[RPBE] In3Ir (P42/mnm, #136), (111) slab: work function = 3.8 eV
[r2SCAN] Li2HgSiSe4 (I-42m), (101) surface: surface energy = 0.3 J/m²
[HSE06] Li2ZrN2 (P-3m1): calculated least direct gap = 3.54 eV, calculated band gap with spin-orbit coupling = 2.76 eV
[r2SCAN] CrI6Nb (P-31m, #162): shear modulus = 4 GPa, Young's modulus = 11 GPa
[r2SCAN] O4SiZn2 (I-42d, #122): density = 4.67 g/cm³, energy above competing phases = 16 meV/atom, cohesive energy = 4.96 eV/atom; vs expt.: O4SiZn2 (willemite, R-3): density 4 g/cm³ (specific gravity)
[vdW-DF-cx] As4GeSe7 (P-3m1, #164): volume = 22 Å³ per atom
[G0W0@r2SCAN (with r2SCAN's spin-orbit coupling added)] NO6Ta3 (Cm, #8): calculated least direct gap by G0W0 with spin-orbit coupling = 3.96 eV, calculated excess of the least direct gap over the band gap by G0W0 with spin-orbit coupling = 0.39 eV
[r2SCAN] C3TiZr2 (P-3m1, #164), dilute-limit Cr incorporation: heat of solution of Cr = 0.72 eV, heat of solution of Cr at saturation = 0.72 eV, change of volume by one atom of Cr = -2.1 Å³
[HSE06] FeSeTe (P213, #198): calculated band gap = 1.4 eV
[r2SCAN+rVV10] LaNiSn (Pnma, #62): bulk modulus = 74 GPa
[r2SCANh] AgBiTe2 (R-3m, #166): formation energy = -0.2 eV per atom
[HSEsol] LaCuOTe (P4/nmm): volume = 20 Å³ per atom
[HSEsol] AgCs16Cu15Se16 (C2/m, #12): magnetic moment = 0.0 μB per atom
[a hybrid's calculation of manganese's light (HSE06 ΔSCF on r2SCAN+U's structure, scaled to measurement)] Nb2O9Pb3Zn (Cm, #8): energy of Mn²⁺'s emission = 1.794 eV
[r2SCAN] Cu4Si2Zr3 (P-62m, #189), (21-30) slab: surface energy = 2.1 J/m²
[r2SCAN] CePtSi2 (Cmcm, #63): elongation of the equilibrium shape = 1.09, flatness of the equilibrium shape = 1.032, mean surface energy of the equilibrium shape = 1.35 J/m², formation energy of a 5 nm particle = -0.869 eV per atom, sphericity of the equilibrium shape = 0.96
[PBEsol] Co7NiSi16 (Fm-3m, #225): density = 5.08 g/cm³, energy above competing phases = -1 meV/atom, states at Fermi level = 0.32 per eV per atom
[r2SCAN] eulytite (Bi4O12Si3), (110) slab: surface energy = 0.8 J/m²
[r2SCAN] Ga2Te3 (Cc, #9) (remark: another defect is cheaper): energy of the cheapest swap of two unlike atoms = 2.46 eV
[r2SCAN] Hf2BeB3 (Pmm2): elongation of the equilibrium shape = 1.04, flatness of the equilibrium shape = 1.003, mean surface energy of the equilibrium shape = 3.10 J/m², formation energy of a 5 nm particle = -0.616 eV per atom, sphericity of the equilibrium shape = 0.94
[r2SCAN] GeMn7N2 (P4/mmm, #123): density = 6.37 g/cm³, energy above competing phases = 20 meV/atom, cohesive energy = 3.94 eV/atom, states at Fermi level = 0.50 per eV per atom
[r2SCAN] C5Nb5Zr (C2/m, #12), (010) slab: adsorption energy of whole NH3 in r2SCAN = -0.97 eV
[PBEsol] WC-type NV, F interstitial: binding energy of one added F atom = -2.14 eV, volume that one added F atom takes up = 10.5 Å³, change of the cell's net moment with one F atom added = 0.00 μB
[r2SCAN] FeGe4LaNi8 (I4/mcm, #140): magnetic moment = 0.0 μB per atom
[HSE06+TS (on r2SCAN+D4's structures)] Br2MoO2 (Cc, #9), scheme: MBD-FI, parts: layers: exfoliation energy in HSE06+TS = 11.1 meV/Å²
[r2SCAN+rVV10] Ba2CdSb2 (Cmc21), (130) surface: surface energy = 0.6 J/m²
[HSE06+D3] MgGa2SiN4 (Pmn21): volume = 11 Å³ per atom
[r2SCAN+rVV10] GeK3Te3 (C2/c, #15), (11-1) slab: surface energy = 0.3 J/m²
[r2SCAN] rutile O2Sn (P42/mnm, #136), H interstitial: volume that one added H atom takes up = 10.0 Å³, change of the cell's net moment with one H atom added = 0.00 μB
[r2SCAN] GeLa2S (I41/amd, #141), (100) slab (remark: on (100), with the saddle 0.32 eV below the gas): barrier to splitting gaseous H2O in r2SCAN = 0.00 eV
[derived from a search for surface states (r2SCAN+rVV10)] BeCdSi2P4 (I-4) (remark: may differ on a face or cut of like energy): share of the crystal's semilocal gap that the face keeps = 80 %
[r2SCAN] Mn2RhTi2S8 (C2/m), (20-1) surface: work function = 5.2 eV